Simulation summary

Calculations on B-type ytterbium oxide with the Hubbard-I limit (on PBEsol, with multiplets scaled to measurement) yield a valence of the lanthanide in the Hubbard-I limit of 3 and a charge-transfer energy from the filled bands to the 4f shell of 4.1 eV.
With the Hubbard-I limit (on PBEsol, with multiplets scaled to measurement), we obtain for As2ClO4Yb [Pnc2, No. 30] a valence of the lanthanide in the Hubbard-I limit of 3 and a charge-transfer energy from the filled bands to the 4f shell of 3.2 eV.
Calculations on NaEuTi2O6 (sodium europium titanium oxide) [Cm, No. 8] with the Hubbard-I limit (on PBEsol, with multiplets scaled to measurement) yield a valence of the lanthanide in the Hubbard-I limit of 3 and a charge-transfer energy from the filled bands to the 4f shell of 2.66 eV.